{"compound": "Mn2Fe2PdNi3", "space_group": "P4mm", "system": "-1.5% uniaxial strain along [001]", "method": "GGA-PBEsol", "net magnetization [μB/atom]": 1.87}
{"compound": "tetragonal NiFe", "space_group": "P4/nmm", "system": "biaxial ε_∥ = +2%, (110) plane", "method": "GGA-PBEsol", "net magnetization [μB/atom]": 1.55, "experiment": "unstrained Fe0.5Ni0.5 (alloy, Fm-3m): saturation moment per atom 1.65 μB (magnetisation)"}
{"compound": "monoclinic Na5MnO5", "space_group": "C2/c", "system": "ferromagnetic order", "method": "GGA-PBEsol", "net magnetization [μB/atom]": 0.18}
{"compound": "orthorhombic TaTi2NbO8", "space_group": "Pmmm", "method": "LDA", "net magnetization [μB/atom]": 0.00}
{"compound": "orthorhombic Fe2V4O13 (iron tetrapolyvanadate)", "space_group": "Fmmm", "method": "PBE+U", "net magnetization [μB/atom]": 0.53}
{"compound": "rhombohedral MnGeO3 (manganese metagermanate)", "space_group": "R3c", "system": "under 10 GPa pressure", "method": "GGA-PBEsol", "remark": "not the ground state", "net magnetization [μB/atom]": 1.00}
{"compound": "trigonal Co3PdNi2", "space_group": "P3m1", "method": "GGA-PBE", "net magnetization [μB/atom]": 1.13}
{"compound": "orthorhombic CrSb2 (chromium diantimonide)", "space_group": "Pnnm", "method": "LDA (VWN)", "remark": "not the ground state", "net magnetization [μB/atom]": 0.67, "experiment": "CrSb2 (I4/mcm): saturation moment per atom 0.4 μB (saturation moment)"}